First-principles data

formula	space group	system	functional	remark	volume [Å³ per atom]	measured
orthorhombic magnesium chromate(VI) (MgCrO₄)	Cmcm	-	SCAN	-	12	volume = 11.78 Å³/atom (diffraction)
cubic Ir₇Mn	Fm3̄m	-	SevenNet-0 (machine-learned potential)	not the ground state	14	-
rhombohedral Zn₃CoMg₂	R3̄m	-	optB86b-vdW	-	15	-
orthorhombic GaTa₃C	Cmcm	-	r²SCAN	-	15	-
monoclinic Al₂AuPdTa₂	C2/m	-	EAM (force field)	doubtful: it relaxed to a cell whose proportions differ from the given one's by over 8%	17	-
hexagonal GaPtSr	P6̄m2	-	GGA-PBEsol	-	24	-
trigonal Al₃In₃As₂Sb₄	P3m1	-	LDA	-	29	-
pyrochlore-type scandium pyrosilicate	-	-3% biaxial strain parallel to (111)	r²SCAN	-	9	unstrained Sc2Si2O7 (C2/m): volume = 11.47 Å³/atom (diffraction)
tetragonal ScIn	P4/mmm	-	PET-OMat-S (machine-learned potential)	-	23	-
orthorhombic MnCoB	Fmmm	-	SevenNet-0 (machine-learned potential)	-	9	-
tetragonal ZnTi₄	I4/mmm	-2.4% biaxial strain parallel to (100)	AM05	-	16	-
orthorhombic CaK₂H₃F	Immm	-	PET-MAD-S 1.6 (machine-learned potential)	-	20	-
LuScB2O6	R-3	-0.5% uniaxial strain along [0001]	GGA-PBEsol	-	11	-
Li3Cl2At	Imm2	-	optB88-vdW	-	25	-
monoclinic Cd₂Ge₂P₃As	C2	-	WC	-	23	-
trigonal ZrCuSe₂	P3̄m1	-	PET-MAD-S 1.6 (machine-learned potential)	-	19	-